Calculated properties

| crystal | space group | case | functional | remark | total magnetic moment per atom [Bohr magnetons per atom] | lab value |
|---|---|---|---|---|---|---|
| α-cobalt metal | P63/mmc | [1-100] axis strained uniaxially by +2% | r2SCAN | - | 1.7 | unstrained Co (P63/mmc): saturation moment per atom 1.8 μB (saturation magnetization) |
| FeSb2 (iron diantimonide) | I4/mcm | - | PBEsol+SOC | - | 0.8 | - |
| TaNi2Cu | I-4m2 | on the lattice of ZrNi2Cu | HSE12s | - | 0.2 | - |
| Ir2O8RuV | Immm | - | PBEsol | - | 0.0 | - |
| MoO3Y | Pnma | [001] axis strained uniaxially by +1.2% | r2SCAN | not the ground state | 0.6 | - |
| Fe3Ge | Pm-3m | - | r2SCAN | - | 2.0 | saturation moment per atom 1.65 μB (cubic) |
| BiEr2Te | R-3m | - | PBEsol | - | 1.2 | - |
| NiPt7 | Fm-3m | +2% (001) biaxial strain | HSE06 | doubtful | 0.5 | - |
| NaOsF6 | R-3m | - | r2SCAN+D3(BJ) | - | 0.4 | - |
| Fe3Ni4Ge | P4/mmm | at 8 GPa | r2SCAN | - | 1.3 | - |
| Mn4NiPt3 | P4/mmm | - | HSE06 | - | 2.4 | - |
| GdTaO4 | P2/c | - | PBEsol | - | 1.2 | GdTaO4 (C2/c): saturation moment per atom 1.147 μB (powder, saturating magnetisation at 2 K and 9 T) |
| CoMn7 | Fm-3m | in the unit cell of CoNi7 | PBEsol+SOC | - | 0.0 | - |
| L10 NiPd | P4/mmm | - | PBEsol+SOC | doubtful: the run may have ended in a false, metastable or unconverged electronic or spin state | 0.0 | - |
| spinel MgV2O4 | Fd-3m | +1.6% uniaxial strain along [001] | rev-vdW-DF2+U | not the ground state | 0.6 | - |
| wolframite-type nickel(II) molybdate | - | +2% (010) biaxial strain | PBEsol | not the ground state | 0.3 | - |